1. Li4Al2Ti5Nb4O25 in P1, No. 1: r2SCAN meta-GGA volume per atom 11.6 Å³/atom
2. Pb2Bi2Te2Se2S in P-3m1: HSE06+D3 volume per atom 28.8 Å³/atom
3. Dy2ZnTiO6 in Pm, No. 6: r2SCAN meta-GGA volume per atom 12.9 Å³/atom
4. CsICl2 in P63/mmc, No. 194: HSE06+D3 volume per atom 36.0 Å³/atom [experimental value: CsICl2 (R-3m): volume = 35.27 Å³/atom (diffraction)]
5. GeSe2 in I41/acd, No. 142: HSE06+D3 volume per atom 25.9 Å³/atom
6. BaSr3Sc2Ta2O12 in Pn-3, No. 201: r2SCAN meta-GGA volume per atom 13.3 Å³/atom
7. CsTiMoO4(AsO4) in P3, No. 143: r2SCAN meta-GGA volume per atom 17.8 Å³/atom
8. Cu5Al9TiS20 in C2/m, No. 12: r2SCAN meta-GGA volume per atom 17.4 Å³/atom
9. NaLi2Bi in Fm-3m, No. 225: r2SCAN+rVV10 volume per atom 20.8 Å³/atom
10. BaSnW2O8 in P21, No. 4: r2SCAN+rVV10 volume per atom 15.9 Å³/atom
11. Ag6MoSiO8 in I41/amd: r2SCAN meta-GGA volume per atom 14.2 Å³/atom
12. MgZn3O4 in Pmc21, No. 26: r2SCAN meta-GGA volume per atom 11.8 Å³/atom